lutetium oxybromide, two-dimensional crystal, bilayer, parallel stacking, Br over Lu | HISS+SOC | electron affinity: 2.80 eV
Sc2HfZrN4 (space group P4/mmm, No. 123), superlattice period 1 + 1 | AM05 (remark: doubtful: it includes the strain energy of another functional's geometry) | formation energy: -1.97 eV/atom
MgGeSbAs (space group P-4), 2 + 2 superlattice | HSE06 | hole mass (harmonic mean over directions): 0.174 m_e
HfTiZnN (space group P2/m, No. 10), superlattice period 1 + 1 | SCAN (remark: doubtful: it includes the strain energy of another functional's geometry) | formation energy: -1.10 eV/atom
LaYC4 (space group P4/mmm, No. 123), superlattice period 1 + 1 | r²SCAN-L | volume: 15.5 Å³/atom
CsPbAs (space group R3m, No. 160) | LAK | mean electron effective mass: 0.98 m_e
molybdenum (space group P6/mmm, No. 191) | PBEsol | volume: 15.6 Å³/atom; vs experiment: Mo (Im-3m): volume 15.59 Å³/atom (diffraction)
Ba3SrCa4Si4 (space group Pm) | PET-OMat-S (machine-learned potential) | formation energy: -0.42 eV/atom
Y2Ir2Zn (space group Immm, No. 71) | vdW-DF-cx | density of states within about 0.4 eV of the Fermi level: 0.519 states/eV per atom
cobalt(II) selenide, two-dimensional crystal, two monolayers in the same orientation, selenium above selenium | PBEsol+DMFT | largest lasting moment of a d shell in the paramagnet: 0.327 μB | largest instantaneous moment of a d shell: 1.522 μB | mass enhancement of the quasiparticles: 1.601
YGe2 (space group P6/mmm, No. 191) | r²SCAN+D3(BJ)+SOC | formation energy: -0.57 eV/atom
La2Au2AlInGa4 (space group Pmm2), 1 + 1 superlattice | HISS | computed band gap: 0.00 eV